Calculated properties

According to PW91, ordered InP0.5As0.5 (P-4m2) has a V/N of 27.8 A^3/atom.
At the DFT-PBEsol level, lanthanum hydride (LaH2) (P42/mnm) shows a ρ_calc of 4.915 g cm⁻³, a mean nearest-neighbour distance of 2.235 angstrom, a unit cell dimension a of 4.805 angstrom, a lattice constant c of 4.125 angstrom and a shortest La–X distance (X any atom) of 2.296 angstrom. As measured, LaH2 (fcc, Fm-3m) has a density of 5.14 g/cm³.
According to MACE-MPA-0+D3(BJ) (machine-learned potential), ordered Hf0.5Zr0.5O2 (C2/m) has a ΔH_f of -3.64 eV/atom.
At the DFT-PBE level, strontium tin ruthenium oxide (Sr2SnRuO6) (P4/mmm) (remark: doubtful) shows a mean bond length between the Sn site and its 6 nearest neighbours of 2.034 angstrom.
At the PET-OMat-S+D3(BJ) (machine-learned potential) level, β-Sn3N4 shows a bulk elastic modulus of 113 GPa. Experiment gives Sn3N4 (γ, spinel, Fd-3m) a bulk modulus of 149 GPa (equation of state).
At the DFT-PBE level, OsNBr (P-6m2) (remark: doubtful: it includes the strain energy of another functional's geometry) shows a ΔH_f of 0.99 eV/atom.
According to DFT (LDA), Pd (Fm-3m) has a bulk elastic modulus of 228 GPa. Experimentally, Pd (Fm-3m) has a bulk modulus of 190.9 GPa (fcc).
At the SevenNet-l3i5 (machine-learned potential) level, HfSn2SiO8 (P2/m) shows a ΔH_f of -2.26 eV/atom.
At the DFT-PBEsol level, cubic Nb3Sn shows a DOS within ~0.2 eV of E_F of 1.420 states/eV per atom.
According to PBE+D3(BJ), LiNbO3-type MgSiO3 ([1-100] axis strained uniaxially by -0.8%) has a V/N of 8.5 A^3/atom. Experimentally, unstrained MgSiO3 (Pbca) has a volume of 10.39 Å³/atom (diffraction).
At the DFT-PBEsol level, HTT La2CuO4 shows a DOS within ~0.4 eV of E_F of 0.159 states/eV per atom.
According to DFT (LDA), MgGeZn2O4 (Cm) (remark: doubtful) has a directional harmonic mean hole mass ⟨1/m_h*⟩⁻¹ of 2.561 m_e.
At the rev-vdW-DF2 level, ordered MoTe1.75S0.25 (Cm) (+3% isotropic strain within the (001) plane) shows a V/N of 25.7 A^3/atom.
At the WC level, magnesium cadmium sulfide (MgCd2S3) (P3m1) (in the MgZn2S3 lattice) shows a calculated E_gap of 1.80 eV.
According to r2SCAN+rVV10, ZrCl4 (P2/c) has a calculated E_g (direct) of 3.990 eV.
According to DFT-PBEsol, Zn4SeTe3 (P3m1) has a calculated E_g (direct) of 0.609 eV.